{"formula": "Nb1 Ti1 Zn2", "sg": "No. 123", "case": "uniaxially strained by -1% along [100]", "xc": "GGA-PBEsol", "average volume per atom [Å³/atom]": 15.1}
{"formula": "Ba2 Mn2 O8 Sr1", "sg": "No. 166", "case": "under biaxial strain of -1.5% in the (0001) plane", "xc": "HSE", "average volume per atom [Å³/atom]": 14.8}
{"formula": "Al2 B1 Ga2 P5", "sg": "No. 160", "xc": "HSE", "average volume per atom [Å³/atom]": 18.7}
{"formula": "CrVO4-type InVO4", "case": "under biaxial strain of -1.5% in the (100) plane", "xc": "PET-MAD-S 1.6+D3(BJ) (machine-learned potential)", "average volume per atom [Å³/atom]": 13.2, "experiment": "unstrained InVO4 (Cmcm): volume 13.53 Å³/atom (diffraction)"}
{"formula": "AgCuF6", "sg": "P312", "xc": "SevenNet-l3i5 (machine-learned potential)", "average volume per atom [Å³/atom]": 12.8}
{"formula": "GeSb4Se7", "sg": "P-3m1", "xc": "rVV10", "average volume per atom [Å³/atom]": 27.4}
{"formula": "Rh2Bi2SeS", "sg": "P21", "xc": "PET-OMat-S+D3(BJ) (machine-learned potential)", "average volume per atom [Å³/atom]": 20.1}
{"formula": "Hf1 In1 Zn1 Zr1", "sg": "No. 139", "case": "pressure: 5 GPa", "xc": "HSE", "average volume per atom [Å³/atom]": 19.1}
{"formula": "wurtzite ZnTe", "sg": "No. 186", "case": "uniaxially strained by +4.5% along [0001]", "xc": "r2SCAN+D3(BJ)", "average volume per atom [Å³/atom]": 28.5, "experiment": "unstrained ZnTe (P63mc): volume 27.59 Å³/atom (diffraction)"}
{"formula": "Cu1 Li1 Mg1 S4 Sn1", "sg": "No. 82", "xc": "LDA", "average volume per atom [Å³/atom]": 20.3}
{"formula": "Zr4AuAlN2", "sg": "P-6m2", "xc": "GGA-PBEsol", "average volume per atom [Å³/atom]": 16.1}
{"formula": "Ag1 Cu1 Hf1", "sg": "No. 107", "xc": "r²SCAN", "average volume per atom [Å³/atom]": 16.6}
{"formula": "MoHfFeAl", "sg": "P4mm", "xc": "GGA-PBEsol", "average volume per atom [Å³/atom]": 15.2}
{"formula": "Al1 B4 N5", "sg": "No. 119", "case": "uniaxially strained by -2% along [110]", "xc": "GFN1-xTB (tight binding)", "average volume per atom [Å³/atom]": 6.8}
{"formula": "Al1 C1 Ta1 Zr1", "sg": "No. 187", "xc": "GGA-PBEsol", "average volume per atom [Å³/atom]": 15.4}
{"formula": "SrLaAgIn", "sg": "F-43m", "xc": "HSE", "average volume per atom [Å³/atom]": 30.9}